{"formula": "Cd2In6Sn2AsP9", "sg": "P1", "xc": "r²SCAN+rVV10", "κL along a at 300 K (BTE, r2SCAN) [W/m-K]": 20.49, "r2SCAN lattice thermal conductivity κL in the b direction at 300 K from the phonon Boltzmann equation [W/m-K]": 19.85, "c-axis lattice thermal conductivity at 300 K from the Boltzmann transport equation with r2SCAN [W/m-K]": 19.25, "phonon MFP at 50% of cumulative κL at 300 K from the Boltzmann transport equation with r2SCAN [nm]": 426.5, "isotropic average of the lattice thermal conductivity tensor at 300 K without isotopic disorder (phonon Boltzmann equation, r2SCAN meta-GGA) [W/m-K]": 20.43, "Γ_4ph/Γ_total of heat-carrying phonons at 300 K (r2SCAN, BTE) [%]": 18.7}
{"formula": "magnesium metasilicate ilmenite", "xc": "r2SCAN", "κL along a at 300 K (BTE, r2SCAN) [W/m-K]": 28.12, "r2SCAN lattice thermal conductivity κL in the b direction at 300 K from the phonon Boltzmann equation [W/m-K]": 28.12, "c-axis lattice thermal conductivity at 300 K from the Boltzmann transport equation with r2SCAN [W/m-K]": 20.16, "phonon MFP at 50% of cumulative κL at 300 K from the Boltzmann transport equation with r2SCAN [nm]": 51.6, "isotropic average of the lattice thermal conductivity tensor at 300 K without isotopic disorder (phonon Boltzmann equation, r2SCAN meta-GGA) [W/m-K]": 25.99, "Γ_4ph/Γ_total of heat-carrying phonons at 300 K (r2SCAN, BTE) [%]": 2.6, "measured": "MgSiO3 (enstatite, Pbca): thermal conductivity 4.47 W/(m K) (293 K)"}
{"formula": "α-Zn3(PO4)2", "sg": "C2/c", "xc": "r2SCAN", "κL along a at 300 K (BTE, r2SCAN) [W/m-K]": 2.55, "r2SCAN lattice thermal conductivity κL in the b direction at 300 K from the phonon Boltzmann equation [W/m-K]": 2.42, "c-axis lattice thermal conductivity at 300 K from the Boltzmann transport equation with r2SCAN [W/m-K]": 1.79, "phonon MFP at 50% of cumulative κL at 300 K from the Boltzmann transport equation with r2SCAN [nm]": 18.3, "isotropic average of the lattice thermal conductivity tensor at 300 K without isotopic disorder (phonon Boltzmann equation, r2SCAN meta-GGA) [W/m-K]": 2.21, "Γ_4ph/Γ_total of heat-carrying phonons at 300 K (r2SCAN, BTE) [%]": 27.0}
{"formula": "2H-silicon carbide", "xc": "r2SCAN", "κL along a at 300 K (BTE, r2SCAN) [W/m-K]": 501.83, "r2SCAN lattice thermal conductivity κL in the b direction at 300 K from the phonon Boltzmann equation [W/m-K]": 501.83, "c-axis lattice thermal conductivity at 300 K from the Boltzmann transport equation with r2SCAN [W/m-K]": 428.99, "phonon MFP at 50% of cumulative κL at 300 K from the Boltzmann transport equation with r2SCAN [nm]": 955.6, "isotropic average of the lattice thermal conductivity tensor at 300 K without isotopic disorder (phonon Boltzmann equation, r2SCAN meta-GGA) [W/m-K]": 538.01, "Γ_4ph/Γ_total of heat-carrying phonons at 300 K (r2SCAN, BTE) [%]": 1.0, "measured": "SiC (4H, P63mc): thermal conductivity 345 W/(m K) (single crystal, along c, 300 K, semi-insulating); SiC (hexagonal α, P63mc): thermal conductivity 490 W/(m K) (single crystal, in the basal plane, 298 K)"}
{"formula": "V2CrMnSi", "sg": "Cm, No. 8", "xc": "r2SCAN", "remark": "without scattering by electrons or spins; metallic, and in good metals electrons carry most of the heat; the lattice part leaves out scattering by electrons, so may be too high", "κL along a at 300 K (BTE, r2SCAN) [W/m-K]": 29.46, "r2SCAN lattice thermal conductivity κL in the b direction at 300 K from the phonon Boltzmann equation [W/m-K]": 34.66, "c-axis lattice thermal conductivity at 300 K from the Boltzmann transport equation with r2SCAN [W/m-K]": 30.57, "isotropic average of the lattice thermal conductivity tensor at 300 K without isotopic disorder (phonon Boltzmann equation, r2SCAN meta-GGA) [W/m-K]": 32.53, "phonon thermal conductivity κph in the direction where it is highest, from the Boltzmann equation with r2SCAN at 300 K [W/m-K]": 34.66}
{"formula": "Ba6ZrO8", "sg": "Fm-3m", "xc": "r2SCAN", "κL along a at 300 K (BTE, r2SCAN) [W/m-K]": 1.80, "r2SCAN lattice thermal conductivity κL in the b direction at 300 K from the phonon Boltzmann equation [W/m-K]": 1.80, "c-axis lattice thermal conductivity at 300 K from the Boltzmann transport equation with r2SCAN [W/m-K]": 1.80, "phonon MFP at 50% of cumulative κL at 300 K from the Boltzmann transport equation with r2SCAN [nm]": 9.1, "isotropic average of the lattice thermal conductivity tensor at 300 K without isotopic disorder (phonon Boltzmann equation, r2SCAN meta-GGA) [W/m-K]": 1.81, "Γ_4ph/Γ_total of heat-carrying phonons at 300 K (r2SCAN, BTE) [%]": 12.6}
{"formula": "K2NaAgAl4S8", "sg": "P21/c, No. 14", "xc": "r²SCAN+rVV10", "κL along a at 300 K (BTE, r2SCAN) [W/m-K]": 0.86, "r2SCAN lattice thermal conductivity κL in the b direction at 300 K from the phonon Boltzmann equation [W/m-K]": 0.66, "c-axis lattice thermal conductivity at 300 K from the Boltzmann transport equation with r2SCAN [W/m-K]": 0.79, "phonon MFP at 50% of cumulative κL at 300 K from the Boltzmann transport equation with r2SCAN [nm]": 3.3, "isotropic average of the lattice thermal conductivity tensor at 300 K without isotopic disorder (phonon Boltzmann equation, r2SCAN meta-GGA) [W/m-K]": 0.77, "Γ_4ph/Γ_total of heat-carrying phonons at 300 K (r2SCAN, BTE) [%]": 18.3}
{"formula": "X2-LSO", "xc": "r2SCAN", "κL along a at 300 K (BTE, r2SCAN) [W/m-K]": 3.66, "r2SCAN lattice thermal conductivity κL in the b direction at 300 K from the phonon Boltzmann equation [W/m-K]": 3.71, "c-axis lattice thermal conductivity at 300 K from the Boltzmann transport equation with r2SCAN [W/m-K]": 3.40, "phonon MFP at 50% of cumulative κL at 300 K from the Boltzmann transport equation with r2SCAN [nm]": 35.4, "isotropic average of the lattice thermal conductivity tensor at 300 K without isotopic disorder (phonon Boltzmann equation, r2SCAN meta-GGA) [W/m-K]": 3.53, "Γ_4ph/Γ_total of heat-carrying phonons at 300 K (r2SCAN, BTE) [%]": 6.7, "measured": "thermal conductivity 5.3 W/(m K) (monoclinic C, single crystal)"}
{"formula": "PtSe", "sg": "P42/mmc, No. 131", "xc": "r2SCAN", "κL along a at 300 K (BTE, r2SCAN) [W/m-K]": 39.62, "r2SCAN lattice thermal conductivity κL in the b direction at 300 K from the phonon Boltzmann equation [W/m-K]": 39.62, "c-axis lattice thermal conductivity at 300 K from the Boltzmann transport equation with r2SCAN [W/m-K]": 34.49, "phonon MFP at 50% of cumulative κL at 300 K from the Boltzmann transport equation with r2SCAN [nm]": 180.0, "isotropic average of the lattice thermal conductivity tensor at 300 K without isotopic disorder (phonon Boltzmann equation, r2SCAN meta-GGA) [W/m-K]": 38.91, "Γ_4ph/Γ_total of heat-carrying phonons (r2SCAN, 300 K) [%]": 9}
{"formula": "MgHgCd2Se4", "sg": "I-42m", "xc": "r²SCAN+rVV10", "κL along a at 300 K (BTE, r2SCAN) [W/m-K]": 1.39, "r2SCAN lattice thermal conductivity κL in the b direction at 300 K from the phonon Boltzmann equation [W/m-K]": 1.39, "c-axis lattice thermal conductivity at 300 K from the Boltzmann transport equation with r2SCAN [W/m-K]": 1.32, "phonon MFP at 50% of cumulative κL at 300 K from the Boltzmann transport equation with r2SCAN [nm]": 44.1, "isotropic average of the lattice thermal conductivity tensor at 300 K without isotopic disorder (phonon Boltzmann equation, r2SCAN meta-GGA) [W/m-K]": 1.38, "Γ_4ph/Γ_total of heat-carrying phonons at 300 K (r2SCAN, BTE) [%]": 37.6}
{"formula": "Zn2Sn2As3P", "sg": "C2, No. 5", "xc": "r²SCAN+rVV10", "κL along a at 300 K (BTE, r2SCAN) [W/m-K]": 18.81, "r2SCAN lattice thermal conductivity κL in the b direction at 300 K from the phonon Boltzmann equation [W/m-K]": 18.72, "c-axis lattice thermal conductivity at 300 K from the Boltzmann transport equation with r2SCAN [W/m-K]": 17.57, "phonon MFP at 50% of cumulative κL at 300 K from the Boltzmann transport equation with r2SCAN [nm]": 335.2, "isotropic average of the lattice thermal conductivity tensor at 300 K without isotopic disorder (phonon Boltzmann equation, r2SCAN meta-GGA) [W/m-K]": 19.08, "Γ_4ph/Γ_total of heat-carrying phonons at 300 K (r2SCAN, BTE) [%]": 9.9, "measured": "ZnSnP0.5As1.5 (alloy, I-42d): thermal conductivity 2.8 W/(m K) (300 K, flash thermal diffusivity)"}
{"formula": "SrNb2O4", "sg": "Pbcm, No. 57", "xc": "r2SCAN", "κL along a at 300 K (BTE, r2SCAN) [W/m-K]": 28.88, "r2SCAN lattice thermal conductivity κL in the b direction at 300 K from the phonon Boltzmann equation [W/m-K]": 8.73, "c-axis lattice thermal conductivity at 300 K from the Boltzmann transport equation with r2SCAN [W/m-K]": 25.36, "phonon MFP at 50% of cumulative κL at 300 K from the Boltzmann transport equation with r2SCAN [nm]": 34.7, "isotropic average of the lattice thermal conductivity tensor at 300 K without isotopic disorder (phonon Boltzmann equation, r2SCAN meta-GGA) [W/m-K]": 21.36, "Γ_4ph/Γ_total of heat-carrying phonons at 300 K (r2SCAN, BTE) [%]": 2.8}